LAK gives HfZr2TiO8 [C222] an electron effective mass of 0.99 electron masses.
DFT-PBEsol gives KInHf2O6 [P4/mmm, tetragonal] a volume of 13.4 Å³ per atom.
r²SCAN+D3(BJ) predicts that alpha-As2Te3 [C2/m, monoclinic] has a volume of 29.1 Å³ per atom. In the lab, it shows a volume of 28.25 Å³/atom (diffraction).
DFT (r2SCAN) predicts that GaAlAsSb [P3m1, trigonal] (fixed GaAlPSb cell) has an elastic constant C33 of 158.7 GPa, an elastic constant C44 of 30.46 GPa, a Poisson's ratio (Hill average) of 0.290, a longitudinal speed of sound in a polycrystal of 5.136 km/s, a transverse speed of sound in a polycrystal of 2.793 km/s and an elastic Debye temperature of 319.7 K.
DFT-PBEsol gives ScCoGa5 [P4/mmm, tetragonal] a density of states within about 0.2 eV of the Fermi level of 0.302 states/eV per atom.
MACE-MPA-0 (machine-learned potential) gives GaAlAs2 [R3m, rhombohedral] ((0001) in-plane biaxial strain of -0.8%) an energy relative to the unstrained cell of 1.503 meV/atom and a mean in-plane stress, positive in tension of -1.295 GPa.
PBE+D3(BJ) predicts that beta-Si3N4 has a hole mass (harmonic mean over directions) of 0.989 m_e.
DFT-PBE gives Ce4AuPdCu2 [Pmmm, orthorhombic] (pressurized to 4 GPa) a density of states within about 0.2 eV of the Fermi level of 2.088 states/eV per atom.